{"compound": "Cu2InGaO4", "space_group": "P-3m1", "system": "neutral Cu vacancy, 32-atom cell", "method": "DFT-HSE06", "computed largest energy gap near the Fermi level [eV]": 1.371, "computed energy separation between the highest filled and lowest empty states [eV]": 0.000, "total magnetic moment per cell [Bohr magnetons]": 1, "maximum local spin moment [Bohr magnetons]": 0.202}
{"compound": "BaB₂S₄", "space_group": "Cc", "system": "neutral vacant B site (3-fold site), 28-atom cell", "method": "HSE06@PBE", "computed largest energy gap near the Fermi level [eV]": 1.423, "computed energy separation between the highest filled and lowest empty states [eV]": 1.287, "total magnetic moment per cell [Bohr magnetons]": 1, "maximum local spin moment [Bohr magnetons]": 0.273}
{"compound": "GaAlAs₂", "space_group": "P1", "method": "HSE06@PBE", "computed largest energy gap near the Fermi level [eV]": 1.965, "computed energy separation between the highest filled and lowest empty states [eV]": 1.965}
{"compound": "hexagonal BaTiO₃", "system": "neutral vacant Ti site (site 2 of 2), 30-atom cell", "method": "DFT-PBE", "computed largest energy gap near the Fermi level [eV]": 1.827, "computed energy separation between the highest filled and lowest empty states [eV]": 0.000, "measured": "undoped BaTiO3 (tetragonal, P4mm): band gap = 3.3 eV"}
{"compound": "CdHgSe₂", "space_group": "Pmn2₁", "system": "Hg-site Al, 12.5% Al", "method": "LAK", "computed largest energy gap near the Fermi level [eV]": 0.432, "computed energy separation between the highest filled and lowest empty states [eV]": 0.000}
{"compound": "SiGe", "space_group": "I-4m2", "system": "under -0.8% of biaxial strain in the (001) plane", "method": "optB88-vdW", "computed largest energy gap near the Fermi level [eV]": 0.543, "computed energy separation between the highest filled and lowest empty states [eV]": 0.543, "measured": "Si0.5Ge0.5 (alloy, amorphous): optical gap = 1.45 eV (film, hydrogenated a-Si,Ge:H, about 50 at.% Ge, glow discharge, Tauc plot)"}
{"compound": "Al₃As₂Sb", "space_group": "Cm", "system": "Al-site Ge (next to 3 As and 1 Sb), 1 in 15", "method": "DFT (LDA)", "computed largest energy gap near the Fermi level [eV]": 0.514, "computed energy separation between the highest filled and lowest empty states [eV]": 0.000}
{"compound": "W₃MoSe₈", "space_group": "Pmm2", "system": "neutral vacant Se site (site 4 of 4), 24-atom cell", "method": "GFN1-xTB (tight binding)", "computed largest energy gap near the Fermi level [eV]": 0.399, "computed energy separation between the highest filled and lowest empty states [eV]": 0.399}
{"compound": "Hf₃ZrO₈", "space_group": "Amm2", "method": "DFT-r2SCAN", "computed largest energy gap near the Fermi level [eV]": 4.942, "computed energy separation between the highest filled and lowest empty states [eV]": 4.942}
{"compound": "Pb4SnS2Se3", "space_group": "C2/m", "method": "PW91", "computed largest energy gap near the Fermi level [eV]": 0.274, "computed energy separation between the highest filled and lowest empty states [eV]": 0.274}
{"compound": "BaSrTi₂O₆", "space_group": "I4mm", "system": "neutral O interstitial, 30-atom cell", "method": "AM05", "computed largest energy gap near the Fermi level [eV]": 1.942, "computed energy separation between the highest filled and lowest empty states [eV]": 1.942, "measured": "Ba0.5Sr0.5TiO3 (alloy, Pm-3m): optical gap = 3.05 eV (film, spin-coated at 5500 rpm on Si, annealed at 850 C, Tauc plot from reflectance)"}
{"compound": "Al₄SbAs₃", "space_group": "P-42m", "system": "Al-site Si, under +1.5% of biaxial strain in the (001) plane, 3.12% Si", "method": "DFT-r2SCAN", "computed largest energy gap near the Fermi level [eV]": 0.919, "computed energy separation between the highest filled and lowest empty states [eV]": 0.000}
{"compound": "HfZrO₄", "space_group": "I4₁/a", "system": "neutral vacant O site, 24-atom cell", "method": "DFT-r2SCAN", "computed largest energy gap near the Fermi level [eV]": 2.826, "computed energy separation between the highest filled and lowest empty states [eV]": 1.353}
{"compound": "Ti₂Pt₂GeSi", "space_group": "R3m", "system": "Si-site B, 1 in 4", "method": "DFT-PBEsol", "computed largest energy gap near the Fermi level [eV]": 0.819, "computed energy separation between the highest filled and lowest empty states [eV]": 0.000}
{"compound": "Ge₂SiN₄", "space_group": "Imma", "method": "DFT-PBEsol", "computed largest energy gap near the Fermi level [eV]": 2.290, "computed energy separation between the highest filled and lowest empty states [eV]": 2.290}
{"compound": "hexagonal CsMgCl3", "space_group": "P63/mmc", "method": "DFT-PBE", "computed largest energy gap near the Fermi level [eV]": 5.108, "computed energy separation between the highest filled and lowest empty states [eV]": 5.108, "measured": "band gap = 8.5 eV"}
{"compound": "LiH2OBr", "space_group": "Cmcm", "method": "WC", "computed largest energy gap near the Fermi level [eV]": 4.500, "computed energy separation between the highest filled and lowest empty states [eV]": 4.500}
{"compound": "WMo₃Te₈", "space_group": "P-6m2", "method": "DFT-HSE06", "computed largest energy gap near the Fermi level [eV]": 1.142, "computed energy separation between the highest filled and lowest empty states [eV]": 1.142}
{"compound": "rock-salt KCl", "system": "Cl-site O, 1 in 16", "method": "DFT (LDA)", "computed largest energy gap near the Fermi level [eV]": 3.927, "computed energy separation between the highest filled and lowest empty states [eV]": 0.000, "measured": "undoped KCl (NaCl structure, Fm-3m): band gap = 8.5 eV (approximate value)"}
{"compound": "WMoTe₄", "space_group": "P-6m2", "system": "Te-site Sb (next to 3 W), under +1% of biaxial strain in the (0001) plane, 1 in 16", "method": "rev-vdW-DF2", "computed largest energy gap near the Fermi level [eV]": 0.407, "computed energy separation between the highest filled and lowest empty states [eV]": 0.000}
{"compound": "ferroelectric LiTaO3", "space_group": "R3c", "system": "Zr substituting for Ta, 1 in 8", "method": "DFT-r2SCAN", "computed largest energy gap near the Fermi level [eV]": 4.160, "computed energy separation between the highest filled and lowest empty states [eV]": 0.000, "measured": "undoped LiTaO3 (R3c): band gap = 4.8 eV"}
{"compound": "BaInBO₃F₂", "space_group": "P-62c", "system": "neutral vacant In site, 48-atom cell", "method": "DFT-PBEsol", "computed largest energy gap near the Fermi level [eV]": 3.412, "computed energy separation between the highest filled and lowest empty states [eV]": 0.041}
{"compound": "trigonal LiNbO₃", "method": "DFT-PBEsol", "computed largest energy gap near the Fermi level [eV]": 3.481, "computed energy separation between the highest filled and lowest empty states [eV]": 3.481, "measured": "band gap = 4.0 eV (approximate value)"}
{"compound": "Ga₅BAs₆", "space_group": "Pmm2", "system": "neutral vacant Ga site (site 2 of 3), 24-atom cell", "method": "PBE+D3", "computed largest energy gap near the Fermi level [eV]": 0.233, "computed energy separation between the highest filled and lowest empty states [eV]": 0.000}